ordered GaTe₀.₅Se₀.₅, free-standing 2D crystal / PBEsol+D3(BJ) (remark: doubtful) / IP: 4.99 eV
Ni₂CoFe (P3̄m1, trigonal) / GGA-PBE / magnetic moment: 1.37 Bohr magnetons per atom
B13C2 (R-3m) / GGA-PBE / cell volume per atom: 7.5 A^3/atom
Nb₂HfN₃ (P2/m, monoclinic), under 5 GPa pressure / WC / cell volume per atom: 10.8 A^3/atom
ordered CdS₀.₅Se₀.₅ (P3m1, trigonal), (0001)-plane biaxial strain: -0.5% / PBE+D4 / conduction-band effective mass: 0.08 m_e
RuTaNbO6 (C2/m) / GGA-PBEsol / density: 7.700 g cm⁻³ / ⟨dNN⟩: 1.983 angstrom / a-axis lattice constant: 8.984 angstrom / lattice constant b: 6.726 angstrom / c-axis lattice parameter: 7.389 angstrom / conventional unit cell angle β: 114.5 deg
SnSi₅C₆ (R3, rhombohedral) / revTPSS (remark: doubtful: it includes the strain energy of another functional's geometry) / ΔHf: -0.14 eV per atom
Ga₄Sb₃Bi (P4̄m2, tetragonal) / GGA-PBE / G_VRH: 23.07 GPa / Hill Young's modulus EH: 58.03 GPa / C11: 74.92 GPa / C12: 20.60 GPa / C13: 27.62 GPa / C33: 58.56 GPa
BiRb₃ (Fm3̄m, cubic), under 2 GPa pressure / r2SCAN meta-GGA / hole effective mass (harmonic mean over directions): 0.825 m_e
ordered Hf₀.₂₅Ti₀.₇₅O₂ (P2/m, monoclinic) / MACE-MPA-0 (machine-learned potential) / cell volume per atom: 11.2 A^3/atom
B6N5P (Cm), -1% biaxial strain in the (010) plane / GGA-PBEsol / conduction-band effective mass: 0.42 m_e
SnSi₂O₆ (C2, monoclinic), (001)-plane biaxial strain: +0.8% / GGA-PBEsol (remark: doubtful) / hole effective mass (harmonic mean over directions): 2.992 m_e
Ga2PSb (P-4m2), +0.5% biaxial strain in the (001) plane / PBE0 / calculated minimum vertical band gap: 1.565 eV
GeSi₂N₄ (Pm, monoclinic) / GGA-PBEsol / calculated energy band gap: 3.43 eV
ZnGeNAs (P3m1), at 2.5 GPa / GGA-PBE / DOS within ~0.2 eV of EF: 0.524 states/eV per atom
NiCo₄Fe₅ (P4/mmm, tetragonal), (001)-plane biaxial strain: -1% / EAM (force field) / cell volume per atom: 11.4 A^3/atom
anti-NiAs-type niobium nitride, (0001)-plane biaxial strain: +3% / GGA-PBEsol / DOS within ~0.2 eV of EF: 0.262 states/eV per atom / average vF: 4.824 10⁵ m/s / strain energy: 40.22 meV atom⁻¹ / mean biaxial stress (tension positive): 19.67 GPa
HfSnO₄ (Pnc2, orthorhombic) / GGA-PBEsol / static εr: 16.4
zinc-blende Si₀.₅Ge₀.₅ (F4̄3m, cubic), (001)-plane biaxial strain: +1.5% / r2SCAN meta-GGA / cell volume per atom: 21.7 A^3/atom
ordered ZrSe₁.₅Te₀.₅, free-standing 2D crystal / GGA-PBE / E_vac − E_CBM: 5.35 eV
Co₅Fe₅V₂Dy (Imm2, orthorhombic) / GGA-PBE / cell volume per atom: 12.6 A^3/atom
Sn2SSe, sheet / WC / calculated minimum vertical band gap: 0.940 eV
SbP, sheet, +4.5% biaxial strain in its plane / revPBE+SOC (remark: doubtful) / E_vac − E_CBM: 4.15 eV
orthorhombic SnPd, (100)-plane biaxial strain: -1% / PET-OMat-S (machine-learned potential) / cell volume per atom: 19.8 A^3/atom; vs experimental value: unstrained SnPd (Pnma): volume = 18.74 Å³/atom (diffraction)